CuCo in P-6m2 by DFT-PBEsol (remark: doubtful: it includes the strain energy of another functional's geometry) → formation energy 0.18 eV/atom
trigonal ScCu2GaO4 in P-3m1, #164 by DFT-r2SCAN (remark: without LO-TO splitting) → highest zone-center phonon frequency 753 cm-1
magnesioferrite (magnesium ferrite) by PBE+U (remark: not the ground state) → net magnetic moment 1.43 μB/atom; vs measured: saturation moment per atom 0.157 μB (spinel)
monoclinic Ho18Co5Sn4 in Pm, #6 by DFT-PBE → lattice constant a 8.611 Å, lattice constant b 3.622 Å, lattice constant c 22.42 Å, β of the conventional cell 100.9 °
monoclinic YInAlN3 in P21, #4 by MACE-MPA-0 (machine-learned potential) (remark: without LO-TO splitting) → highest zone-center phonon frequency 640 cm-1
RuCo2NiSi8 in Cm by MACE-MPA-0 (machine-learned potential) → bulk modulus 172 GPa
monoclinic Sn5Si7 in Cm, #8, ε_biax = +2% in the (001) plane by PET-OMAD-S (machine-learned potential) → energy relative to the unstrained cell 7.571 meV/atom, mean in-plane stress, positive in tension 2.332 GPa
rhombohedral zinc monoselenide in R3m, #160, ε_biax = +0.5% in the (0001) plane by DFT-PBEsol → lattice constant a 4.004 Å, lattice constant c 58.49 Å, density 5.311 g/cm³, mean distance to the nearest neighbour 2.444 Å, shortest distance from Se to its first shell of neighbours 2.441 Å, longest distance from Se to its first shell of neighbours 2.449 Å; vs measured: unstrained ZnSe (cubic, F-43m): density 5.26 g/cm³
trigonal CoAl2 in P-3m1, #164 by DFT-r2SCAN → density of states within about 0.2 eV of the Fermi level 0.451 states/eV per atom, mean Fermi velocity 5.364 10⁵ m/s, spin polarisation near the Fermi level -25.14 %, largest spin moment on one atom 1.086 μB
ZrGa2-type TiAl2 by DFT-PBEsol → volume 15.6 Å³/atom; vs measured: volume 16.09 Å³/atom (diffraction)
trigonal Zr2WMo3N6 in P3m1, #156, ε_biax = -1% in the (11-20) plane by DFT-PBEsol → density of states within about 0.4 eV of the Fermi level 0.372 states/eV per atom, energy relative to the unstrained cell 4.704 meV/atom, mean in-plane stress, positive in tension -7.063 GPa
cubic YAu3 in Pm-3m, #221 by PET-OMat-S (machine-learned potential) → longitudinal speed of sound in a polycrystal 3.042 km/s, transverse speed of sound in a polycrystal 0.900 km/s, elastic Debye temperature 111.2 K